Simulation summary

- W3MoRu2 (Cmmm), on the lattice of Nb3MoRu2: r²SCAN N(E) within ~0.2 eV of EF 0.896 states/eV per atom
- Nb6InBi (Pm-3): r²SCAN N(E) within ~0.2 eV of EF 1.293 states/eV per atom
- hexagonal Zr3CuGa5 (P-62m): vdW-DF-cx N(E) within ~0.2 eV of EF 0.684 states/eV per atom
- tetragonal ZrGaIn2 (I4/mmm): GGA-PBEsol N(E) within ~0.2 eV of EF 0.307 states/eV per atom, ⟨vF⟩ 7.080 10⁵ m/s, G_VRH 63.60 GPa, E_VRH 156.2 GPa, c11 162.0 GPa, c12 89.79 GPa
- tetragonal In3O4I (P4/mmm): DFT-LDA N(E) within ~0.2 eV of EF 0.166 states/eV per atom
- monoclinic Pt2SSe3 (Cm), at 2 GPa: HSE06+D3(BJ) N(E) within ~0.2 eV of EF 0.114 states/eV per atom
- Pd3Cu2Ge (Cmmm): SOGGA N(E) within ~0.2 eV of EF 0.265 states/eV per atom
- rhombohedral BaAg4As2 (R-3m): OFR2 N(E) within ~0.2 eV of EF 0.111 states/eV per atom
- BaInGa3 (I-4m2): GGA-PBEsol N(E) within ~0.2 eV of EF 0.242 states/eV per atom, G_VRH 30.70 GPa, E_VRH 76.60 GPa, c11 78.20 GPa, c12 33.36 GPa, c13 35.82 GPa
- monoclinic Co2PtNi2 (C2/m): r²SCAN N(E) within ~0.2 eV of EF 0.911 states/eV per atom, spin polarisation in the vicinity of the Fermi level -70.26 %, maximum atom-resolved spin moment 2.065 μ_B
- tetragonal Co2ZrGe2 (I4/mmm), -0.8% biaxial strain in the (110) plane: DFT-LDA N(E) within ~0.2 eV of EF 0.605 states/eV per atom, E(ε) − E(0) 2.117 meV per atom, avg. in-plane stress (+ = tension) -3.076 GPa
- ScZrN2 (P4/mmm): optB88-vdW N(E) within ~0.2 eV of EF 0.230 states/eV per atom, ⟨vF⟩ 8.468 10⁵ m/s
- orthorhombic TiV2Ga3 (Cmmm), -1.2% uniaxial strain along [010]: GGA-PBEsol N(E) within ~0.2 eV of EF 0.525 states/eV per atom, E(ε) − E(0) 0.642 meV per atom, σ_uniaxial (tensile > 0) -1.121 GPa
- In (I4/mmm), +0.8% uniaxial strain along [110]: vdW-DF2 N(E) within ~0.2 eV of EF 0.660 states/eV per atom, ⟨vF⟩ 10.64 10⁵ m/s, free-carrier plasma energy averaged over all directions 7.943 eV, bulk resistivity × MFP, directional mean 9.197 10⁻¹⁶ Ω m²; vs measured: unstrained In (I4/mmm): plasma energy = 10.9 eV (unrestricted Drude plus two-Lorentz fit)
- tetragonal copper zinc tin sulphide (P-42m), -3.6% biaxial strain in the (001) plane: DFT-LDA N(E) within ~0.2 eV of EF 0.052 states/eV per atom, E(ε) − E(0) 15.93 meV per atom, avg. in-plane stress (+ = tension) -3.855 GPa
- rhombohedral Li2Pb2PSb (R3m): GGA-PBEsol N(E) within ~0.2 eV of EF 0.239 states/eV per atom, c11 33.29 GPa, c12 24.44 GPa, c13 25.23 GPa, c33 37.76 GPa, c44 0.92 GPa
- orthorhombic NbMo (Amm2): GGA-PBEsol N(E) within ~0.2 eV of EF 0.625 states/eV per atom, G_VRH 82.15 GPa, E_VRH 220.3 GPa, Poisson's ratio from the Hill-averaged bulk and shear moduli 0.341, longitudinal sound speed in the polycrystalline material 5.944 km/s, vt (polycrystal) 2.920 km/s
- stannite Cu2MnSnSe4 (I-42m), +1% biaxial strain in the (001) plane: r²SCAN+rVV10 N(E) within ~0.2 eV of EF 0.044 states/eV per atom, spin polarisation in the vicinity of the Fermi level 58.11 %, maximum atom-resolved spin moment 4.409 μ_B
- trigonal Y2ZnAl3 (P3m1): r²SCAN+SOC N(E) within ~0.2 eV of EF 0.412 states/eV per atom
- TiNbMo3Al (Amm2): GGA-PBEsol N(E) within ~0.2 eV of EF 0.977 states/eV per atom, free-carrier plasma energy averaged over all directions 4.041 eV, bulk resistivity × MFP, directional mean 10.29 10⁻¹⁶ Ω m²
- tetragonal Ti5MoAu2 (P-4m2): r²SCAN+D3(BJ)-ATM N(E) within ~0.2 eV of EF 0.742 states/eV per atom
- Ti6PdSb (Pm-3): WC N(E) within ~0.2 eV of EF 1.037 states/eV per atom
- orthorhombic GaBAsSb (Pmm2), at 6 GPa: HSE12s N(E) within ~0.2 eV of EF 0.011 states/eV per atom
- orthorhombic NbNi3 (Pmmn), +1.6% biaxial strain in the (010) plane, other dimensions held: r²SCAN N(E) within ~0.2 eV of EF 0.638 states/eV per atom, E(ε) − E(0) 9.904 meV per atom, avg. in-plane stress (+ = tension) 7.890 GPa